Simulation summary

| Compound | Symmetry | Case | Method | Remark | Result | experimental value |
|---|---|---|---|---|---|---|
| GaPO4 | I-4 | - | DFT-PBEsol | - | ρ$_{calc}$ 3.025 g/cm3; average nearest-neighbor distance 1.589 Å; unit-cell edge length a 4.934 Å; c-axis length 7.428 Å; Ga-site bond length averaged over the 4 nearest neighbours 1.825 Å | GaPO4 (P3121): density = 3570 kg/m³ |
| CoPtGe$_{2}$Si$_{2}$ | R$\bar{3}$m, No. 166 | - | DFT-PBE | - | computed band gap 0.00 eV | - |
| ordered Sn$_{0.5}$Si$_{0.5}$C | P6$_{3}$mc, No. 186 | -0.8% biaxial strain in the (0001) plane | WC | - | computed band gap 0.99 eV | - |
| Co$_{2}$RuNi | P$\bar{6}$m2, No. 187 | - | MACE-MPA-0 (machine-learned potential) | not the ground state | volume per atom 11.8 A^3/atom | - |
| AgCu$_{2}$Au | P3m1, No. 156 | on the lattice of AgCu2In | vdW-DF-cx | doubtful | electronic density of states near the Fermi level (within about 0.2 eV) 0.294 states/eV per atom | - |
| hexagonal MnTe | - | spins ferromagnetic | DFT-r2SCAN | - | electronic density of states near the Fermi level (within about 0.4 eV) 0.485 states/eV per atom; spin polarization near E$_{F}$ 16.47 %; largest on-site spin moment 4.064 Bohr magnetons | MnTe (NiAs type, P63/mmc): ordered moment = 5 μB (for Mn) |
| CoNiAl2 | Imm2 | - | DFT-PBEsol | doubtful: it includes the strain energy of another functional's geometry | E$_{form}$ -0.60 eV/atom | - |
| Hg$_{2}$ZnTe$_{3}$ | C2, No. 5 | - | DFT-PBEsol | - | unit-cell edge length a 7.449 Å; lattice constant b 4.572 Å; c-axis length 10.05 Å; ρ$_{calc}$ 8.251 g/cm3; average nearest-neighbor distance 2.686 Å; interaxial angle β in the conventional cell 92.44 deg | - |
| W$_{3}$Ta | P2/m, No. 10 | - | DFT-PBE | - | electronic density of states near the Fermi level (within about 0.2 eV) 0.351 states/eV per atom; average Fermi velocity 7.527 10⁵ m/s; modulus of rigidity (Hill average) 126.3 GPa; Young's modulus E in the Hill approximation 329.1 GPa; isotropically averaged Drude plasma energy 6.379 eV; direction-averaged ρλ 10.81 10⁻¹⁶ Ω m² | - |
| ErAs | Fm$\bar{3}$m, No. 225 | - | DFT-PBEsol | not the ground state | magnetic moment 1.38 μ_B/atom | - |
| TiZrS$_{2}$Se$_{2}$ | P$\bar{3}$m1, No. 164 | on the lattice of HfZrS2Se2 | optB88-vdW | - | computed band gap 0.00 eV | - |
| Co$_{9}$S$_{8}$ | Fm$\bar{3}$m, No. 225 | -0.75% biaxial strain in the (110) plane | MACE-MPA-0 (machine-learned potential) | - | volume per atom 13.8 A^3/atom | unstrained Co9S8 (Fm-3m): volume = 14.39 Å³/atom (diffraction) |
| Sn$_{3}$CdS$_{4}$ | C2/m, No. 12 | - | rev-vdW-DF2 | - | E$_{form}$ -0.55 eV/atom | - |
| Hf$_{2}$SnSiO$_{8}$ | Immm, No. 71 | - | DFT-PBEsol | doubtful: it includes the strain energy of another functional's geometry | energy relative to the ordered Cmm2 structure -7.015 meV per atom | - |
| Ga$_{3}$As$_{2}$Sb | P3m1, No. 156 | -2% biaxial strain in the (0001) plane | DFT-PBE | - | volume per atom 25.0 A^3/atom | - |
| HfSnSi$_{2}$O$_{8}$ | I$\bar{4}$m2, No. 119 | +2% biaxial strain in the (110) plane, other dimensions held | SevenNet-l3i5 (machine-learned potential) | - | elastic strain energy 12.62 meV per atom; half-trace of the in-plane stress tensor (compression negative) 8.808 GPa | - |